Computed values

r²SCAN predicts that BaRhCoSn2 intermetallic (P4/nmm) (same cell size and shape as BaRhIrSn2) has a mean distance to the nearest neighbour of 2.852 Å and a mean distance from the Co site to its 5 nearest neighbours of 2.676 Å. SG4 gives KVSe2 (P63/mmc) a volume of 20.7 Å³/atom. r2SCAN+D3(BJ) predicts that HfTiVSe6 (hafnium titanium vanadium selenide) (Cm) (under uniaxial strain of +3% in the [010] direction) has a volume of 22.7 Å³/atom. N12 gives Ag2CdSnSTe3 (Cc) an energy of formation of -0.19 eV/atom. SCAN+rVV10 predicts that Nb3AlN2 (niobium aluminum nitride) (P63/mmc) (biaxial ε_∥ = -1%, (0001) plane) has a density of states within about 0.4 eV of the Fermi level of 0.600 states/eV per atom. sX-LDA gives C4H4Cl2 (P-1) (at 3 GPa) a calculated smallest direct gap of 2.854 eV. PBEsol+D3 gives ordered GaSb0.5As0.5 (Imm2) (remark: doubtful: it includes the strain energy of another functional's geometry) an energy of formation of -0.10 eV/atom. r2SCAN+rVV10 predicts that NiSbSe4 (C2/m) (at 0.5 GPa) has a density of states within about 0.2 eV of the Fermi level of 0.613 states/eV per atom. r²SCAN gives CsBrCl2 (P63/mmc) a calculated smallest direct gap of 2.887 eV. r²SCAN gives Pb7Si (lead silicide) (P-4m2) an energy of formation of 0.26 eV/atom. r²SCAN predicts that Ta5Cr4 intermetallic (I4/mmm) (biaxial ε_∥ = -1%, (110) plane) has a lattice constant a of 9.378 Å, a lattice constant c of 3.063 Å, a density of 13.72 g/cm³, a mean distance to the nearest neighbour of 2.600 Å, a shortest distance from Cr to its first shell of neighbours of 2.557 Å and a longest distance from Cr to its first shell of neighbours of 3.217 Å. r2SCAN+rVV10 predicts that NaLi2MoF6 (sodium lithium molybdenum fluoride) (R-3) has a net moment of 0.30 μB/atom. rVV10 gives C6H8Cl6Cu2N4 (P-1) (remark: not the ground state) a net moment of 0.08 μB/atom. MS1 gives Sc3InO (scandium indium oxide) (Pm-3m) an energy of formation of -1.53 eV/atom. r2SCAN+rVV10 predicts that ordered TaReS1.5Te2.5 (P3m1) (remark: doubtful) has an energy of formation of -0.31 eV/atom. OFR2 predicts that Cr3Te2Se2 (C2/m) (spins alternating (010) planes) has a net moment of 0.00 μB/atom. HSE gives Sr3Cr2O8 (strontium chromium oxide) (R-3m) (under uniaxial strain of +1.5% in the [0001] direction) a net moment of 0.15 μB/atom. Measurements on unstrained Sr3Cr2O8 (monoclinic, orbitally ordered, C2/c) find a saturation moment per atom of 0.1515 μB (single crystal, in a saturating field, 1.5 K, pulsed high-field magnetisation). GGA-PBEsol gives CoIrAg14 intermetallic (Cmmm) a density of states within about 0.4 eV of the Fermi level of 0.518 states/eV per atom, a spin polarisation near the Fermi level of -34.58 % and a largest spin moment on one atom of 1.770 μB. PET-OMAD-S (machine-learned potential) predicts that Ba3In2O6 (barium indium oxide) (I4/mmm) (under uniaxial strain of -0.75% in the [100] direction) has a volume of 17.1 Å³/atom. In the lab, unstrained Ba3In2O6 (I4/mmm) shows a volume of 17.29 Å³/atom (diffraction). r²SCAN gives ZnMg4SeTe4 (Imm2) a volume of 31.0 Å³/atom. PBEsol+D3(BJ) predicts that CdHg3S4 (R3m) has a volume of 24.8 Å³/atom. MACE-MPA-0 (machine-learned potential) gives CsInAs (C2/m) a shear modulus (Hill average) of 5.79 GPa, a Young's modulus (Hill average) of 15.50 GPa, a Poisson's ratio (Hill average) of 0.338, a longitudinal speed of sound in a polycrystal of 2.207 km/s, a transverse speed of sound in a polycrystal of 1.091 km/s and an elastic Debye temperature of 109.7 K. PET-OMat-S (machine-learned potential) gives Li2CN2 (I4/mmm) (+0.5% biaxial strain in the (001) plane) a volume of 12.0 Å³/atom. Experiment gives unstrained Li2CN2 (I4/mmm) a volume of 11.78 Å³/atom (diffraction). GGA-PBEsol predicts that TiPt2Al intermetallic (P4/mmm) has a density of states within about 0.2 eV of the Fermi level of 0.650 states/eV per atom, a mean Fermi velocity of 3.746 10⁵ m/s, a shear modulus (Hill average) of 81.10 GPa, a Young's modulus (Hill average) of 215.8 GPa, an elastic constant C11 of 300.8 GPa and an elastic constant C12 of 141.0 GPa.